LDA gives CaMg2Sb2 in P-3m1 (-1.5% (0001) biaxial strain) an average volume per atom of 26.5 A^3/atom. Experiment gives unstrained CaMg2Sb2 (P-3m1) a volume of 28.51 Å³/atom (diffraction).

PET-OMAD-S (machine-learned potential) gives HfWS5 in I4mm (under an applied pressure of 3 GPa) an average volume per atom of 31.4 A^3/atom.

r²SCAN gives L12 FeNi3 in Pm-3m an average volume per atom of 10.8 A^3/atom. Measurements on it find a volume of 11.14 Å³/atom (diffraction).

SevenNet-0 (machine-learned potential) predicts that HfZr4N5 in Immm has an average volume per atom of 12.2 A^3/atom.

rVV10 gives TiFeTe4 in P2/m (-2% (100) biaxial strain) an average volume per atom of 26.0 A^3/atom.

MACE-MPA-0 (machine-learned potential) predicts that HfZr2NbO8 in P-4m2 (+1% uniaxial strain parallel to [100]) has an average volume per atom of 11.4 A^3/atom.

PET-OMAD-S (machine-learned potential) predicts that MoAg in Pmma has an average volume per atom of 15.8 A^3/atom.

PET-MAD-S 1.6 (machine-learned potential) gives SrGeMoO6 in P312 an average volume per atom of 13.3 A^3/atom.